{"formula": "CoSn", "sg": "Pm3̄m, No. 221", "case": "at the lattice parameters of CoGa", "xc": "r2SCAN", "magnetic moment [μB/atom]": 0.28}
{"formula": "TiVCN", "sg": "P3m1, No. 156", "xc": "PBE", "magnetic moment [μB/atom]": 0.16}
{"formula": "TiTaCu₂", "sg": "P4/mmm, No. 123", "case": "at the lattice parameters of TiTaRu₂", "xc": "PBE", "magnetic moment [μB/atom]": 0.05}
{"formula": "nickel(II) telluride", "sg": "P6₃/mmc, No. 194", "case": "at the lattice parameters of PdTe", "xc": "PBEsol", "magnetic moment [μB/atom]": 0.00}
{"formula": "MoAg2", "sg": "Immm", "case": "on the lattice of MoPt2", "xc": "MS2", "magnetic moment [μB/atom]": 0.25}
{"formula": "NiRuCu2", "sg": "I4/mmm", "case": "on the lattice of NiAgCu2", "xc": "PBEsol", "magnetic moment [μB/atom]": 0.48}
{"formula": "TaWTi₂", "sg": "F4̄3m, No. 216", "case": "at the lattice parameters of TaWMo₂", "xc": "PBEsol", "remark": "doubtful", "magnetic moment [μB/atom]": 0.00}
{"formula": "iron diselenide", "sg": "Pnnm, No. 58", "case": "at the lattice parameters of FeTe₂", "xc": "r2SCAN", "magnetic moment [μB/atom]": 0.84}
{"formula": "ZrRuN", "sg": "P4/nmm", "case": "on the lattice of ZrWN", "xc": "PBE", "magnetic moment [μB/atom]": 0.16}
{"formula": "MgCuO₂", "sg": "P4̄m2, No. 115", "xc": "SCAN", "magnetic moment [μB/atom]": 0.26}
{"formula": "Ti₃BPb", "sg": "Pm3̄m, No. 221", "case": "at the lattice parameters of Sc₃BPb", "xc": "LDA (VWN)", "magnetic moment [μB/atom]": 0.00}
{"formula": "titanium nickel tin", "sg": "F4̄3m, No. 216", "case": "at the lattice parameters of HfNiSn", "xc": "SCAN", "magnetic moment [μB/atom]": 0.00}
{"formula": "PtRhCu₂", "sg": "I4̄m2, No. 119", "xc": "PBEsol", "magnetic moment [μB/atom]": 0.09}
{"formula": "TiRuCN", "sg": "P4/mmm, No. 123", "xc": "LDA", "magnetic moment [μB/atom]": 0.00}
{"formula": "VZr₂N₃", "sg": "I4/mmm, No. 139", "case": "at the lattice parameters of HfZr₂N₃", "xc": "r2SCAN", "magnetic moment [μB/atom]": 0.39}
{"formula": "TiCoAs", "sg": "F-43m", "case": "on the lattice of TiCoSb", "xc": "WC", "magnetic moment [μB/atom]": 0.00}
{"formula": "D022 VPt3", "sg": "I4/mmm", "xc": "PBEsol", "magnetic moment [μB/atom]": 0.11, "experimental value": "saturation moment per atom 0.025 μB (4.2 K, high-field magnetization to 150 kOe)"}
{"formula": "CsVBr₃", "sg": "P6₃/mmc, No. 194", "xc": "LDA", "magnetic moment [μB/atom]": 0.48}
{"formula": "HfVCSi", "sg": "P4/mmm, No. 123", "case": "at the lattice parameters of HfZrCSi", "xc": "LDA", "magnetic moment [μB/atom]": 0.00}
{"formula": "LiTiTe2", "sg": "P-3m1", "xc": "LDA+U", "magnetic moment [μB/atom]": 0.25}
{"formula": "nickel(II) sulfide", "sg": "P6₃/mmc, No. 194", "case": "at the lattice parameters of NiSe", "xc": "LDA", "magnetic moment [μB/atom]": 0.00}
{"formula": "NbNi₃", "sg": "I4/mmm, No. 139", "case": "at the lattice parameters of NbGa₃", "xc": "WC", "magnetic moment [μB/atom]": 0.00}
{"formula": "titanium difluoride", "sg": "Fm3̄m, No. 225", "xc": "LDA", "magnetic moment [μB/atom]": 0.67}
{"formula": "RhCuAg₂", "sg": "P4/mmm, No. 123", "xc": "WC", "magnetic moment [μB/atom]": 0.10}
{"formula": "nickel monoaluminide", "sg": "P6̄m2, No. 187", "case": "at the lattice parameters of AgAl", "xc": "PBEsol", "magnetic moment [μB/atom]": 0.00}
{"formula": "AgIr", "sg": "P4/mmm, No. 123", "xc": "r2SCAN", "magnetic moment [μB/atom]": 0.48}
{"formula": "TiCl2", "sg": "Fm-3m", "xc": "r2SCAN", "magnetic moment [μB/atom]": 0.67}
{"formula": "TiNi₂Ga", "sg": "Fm3̄m, No. 225", "case": "at the lattice parameters of TiNi₂Sn", "xc": "LDA", "magnetic moment [μB/atom]": 0.00}
{"formula": "cobalt(II) telluride", "sg": "P6₃/mmc, No. 194", "case": "at the lattice parameters of RhTe", "xc": "HSE06", "magnetic moment [μB/atom]": 0.57}
{"formula": "ScNiBi", "sg": "F4̄3m, No. 216", "case": "at the lattice parameters of YNiBi", "xc": "WC", "magnetic moment [μB/atom]": 0.00}
{"formula": "CdCNi₃", "sg": "Pm3̄m, No. 221", "case": "at the lattice parameters of MgCNi₃", "xc": "PBE", "magnetic moment [μB/atom]": 0.00}
{"formula": "RuAlN₂", "sg": "P4̄m2, No. 115", "xc": "LDA", "magnetic moment [μB/atom]": 0.12}